DFT results

When Ti5In2 (C2/m) is calculated with PET-OMat-S (machine-learned potential), the heat of formation is -0.13 eV/atom. When WCo2Zn (P4/mmm) (-1.6% biaxial strain in the (001) plane) is calculated with SevenNet-l3i5 (machine-learned potential) (remark: doubtful: it relaxed to a cell whose proportions differ from the given one's by over 8%), the V/N is 12.4 Å³/atom. When NiAgSn8 (C222) is calculated with LDA, the DOS within ~0.2 eV of E_F is 0.442 states/eV per atom. When cubic BaZrO3 (Pm-3m) (-2% biaxial strain in the (110) plane) is calculated with GLLB-SC, the calculated lowest direct bandgap is 6.188 eV. Experimentally, unstrained BaZrO3 (cubic perovskite, Pm-3m) has a smallest direct gap of 4.89 eV (UV-visible transmittance).